Computed values

cubic trivanadium silicide was studied in rSCAN, where its D(E) averaged from about 0.2 eV below to about 0.2 eV above EF equals 1.466 states/eV per atom.
carbon dioxide (P42/mnm, #136) was studied in LDA, where its V/N equals 11.4 Å^3/atom. Experiment gives CO2 (Pa-3) a volume of 14.82 Å³/atom (150 K, diffraction).
Within PBEsol+DMFT, SrCu2O3 (Cmmm) (-1.5% uniaxial strain along [001]) is found to have a largest screened d-shell local moment in the paramagnetic phase of 0.797 μB and a max. instantaneous d moment of 0.921 μB.
Y5TiZn6 (Immm, #71) was studied in MACE-MPA-0 (machine-learned potential), where its heat of formation equals -0.29 eV per atom.
elemental rhodium (+1.2% uniaxial strain parallel to [111]) was studied in HSE06, where its D(E) averaged from about 0.2 eV below to about 0.2 eV above EF equals 0.888 states/eV per atom, its average electron speed at the Fermi level equals 8.019 10⁵ m/s, its elastic strain energy equals 2.833 meV per atom and its longitudinal stress in uniaxial tension (+) or compression (−) equals 5.602 GPa.
sodium iron trifluoride (Cmcm, #63) (-1% uniaxial strain parallel to [010]) was studied in LDA, where its V/N equals 10.7 Å^3/atom. Experiment gives unstrained NaFeF3 (Cmcm) a volume of 11.95 Å³/atom (300 K, diffraction).
Within HSE06, Cr4AgHgSe8 (F-43m, #216) (parallel spin configuration) is found to have a highest spin magnetic moment among all atomic sites of 2.965 μB.
Mg3Hg2STe4 (R3m, #160) (+1% uniaxial strain parallel to [1-100]) was studied in PBEsol, where its elastic strain energy equals 0.376 meV per atom and its longitudinal stress in uniaxial tension (+) or compression (−) equals 0.390 GPa.
MgCdHgS3 (C222, #21) was studied in B3PW91 (remark: doubtful: it includes the strain energy of another functional's geometry), where its ΔE relative to the Imm2 configuration equals 0.237 meV per atom.
strontium tellurite (P21/c, #14) was studied in PBEsol, where its CBM effective mass equals 1.09 mₑ.
Within LDA, MgMoN2 (P3m1, #156) (P3m1 ordered phase, 25% dissimilar pairs) is found to have a calculated bandgap of 0.00 eV.
Within PET-OMat-S (machine-learned potential), IrAgZnGa (F-43m, #216) is found to have a Hill shear modulus of 28.40 GPa, a Young's modulus (Voigt–Reuss–Hill average) of 79.89 GPa, a C11 of 151.2 GPa, a C12 of 137.7 GPa, a C44 of 65.79 GPa and a ν_VRH of 0.406.